First-principles data

HSE06@PBE run on MgHgSeTe (R3m), uniaxial strain ∥ [1-100]: -3% finished: calculated electronic band gap = 0.89 eV
DFT (PBEsol) run on ZrTiO4 (Pmn21), +2.25% shear strain between [100] and [010] finished: calculated electronic band gap = 3.34 eV [measured: unstrained ZrTiO4 (alloy, Pbcn): band gap 3.65 eV (diffuse reflectance at room temperature)]
GW (G₀W₀@PBE) run on CaTiO3 (P4mm) finished: calculated electronic band gap = 4.00 eV [measured: CaTiO3 (Pnma): band gap 3.6 eV (approximate)]
AM05 run on AgCuAl2 (R3m) finished: calculated electronic band gap = 0.00 eV
GW (G₀W₀@PBE) run on LiOH (P4/nmm), under biaxial strain of +1% in the (001) plane finished: calculated electronic band gap = 7.45 eV
r2SCAN meta-GGA run on NbSnS2Se2 (P3m1) finished: calculated electronic band gap = 0.00 eV
DFT (PBE) run on LiAlH4 (I4_1/a), uniaxial strain ∥ [001]: +2% finished: calculated electronic band gap = 4.00 eV
HSE06 hybrid DFT run on Sc2InN3 (Immm) finished: calculated electronic band gap = 2.26 eV